First-principles data

* SnPt2Se6 (P-3m1): rev-vdW-DF2 (remark: doubtful: it includes the strain energy of another functional's geometry) formation enthalpy -0.3 eV/atom
* ordered Mg₀.₂₅Cd₀.₁₂₅Zn₀.₆₂₅S (R3m, no. 160): LAK (remark: doubtful: it includes the strain energy of another functional's geometry) formation enthalpy -1.2 eV/atom
* Heusler Co₂FeGe: DFT (PBEsol) formation enthalpy -0.2 eV/atom [lab value: formation enthalpy -46.39 kJ/mol (powder, 298 K, high-temperature direct synthesis calorimetry)]
* InSc₅N₆ (C2/m, no. 12): r2SCAN+rVV10 (remark: doubtful: it includes the strain energy of another functional's geometry) formation enthalpy -1.9 eV/atom
* HfMnO₃ (R3c, no. 161): DFT (r2SCAN) (remark: not the ground state; doubtful: it includes the strain energy of another functional's geometry) formation enthalpy -3.1 eV/atom
* TaHfPb₂O₆ (P4/mmm, no. 123): DFT (PBEsol) formation enthalpy -2.4 eV/atom
* SnNa₂CSiO₇ (P2₁/m, no. 11): DFT (PBEsol) formation enthalpy -2.0 eV/atom
* SnZr₂WS₈ (C2/m, no. 12): DFT (PBEsol) (remark: doubtful: it includes the strain energy of another functional's geometry) formation enthalpy -1.0 eV/atom
* MgZn3S4 (P3m1): PET-OMAD-S (machine-learned potential) formation enthalpy -1.0 eV/atom
* ordered PbZr₀.₅Hf₀.₅O₃ (P4mm, no. 99): DFT (LDA) (remark: doubtful: it includes the strain energy of another functional's geometry) formation enthalpy -2.8 eV/atom
* Ti₂LaCsSe₆ (P6̄m2, no. 187): DFT (PBEsol) formation enthalpy -1.3 eV/atom
* ScAuH₄ (Cmmm, no. 65): PBE+D3(BJ) formation enthalpy -0.1 eV/atom
* Hg2AsBr (R3m): PET-MAD-S 1.6 (machine-learned potential) formation enthalpy -0.2 eV/atom
* MnLi₂SiO₄ (Fmm2, no. 42): DFT (PBEsol) formation enthalpy -2.3 eV/atom
* La3Sc3In2C2 (P-4m2): DFT (PBEsol) formation enthalpy -0.4 eV/atom
* Ni₉Pt₂Fe (P4/mmm, no. 123): DFT (PBEsol) formation enthalpy -0.1 eV/atom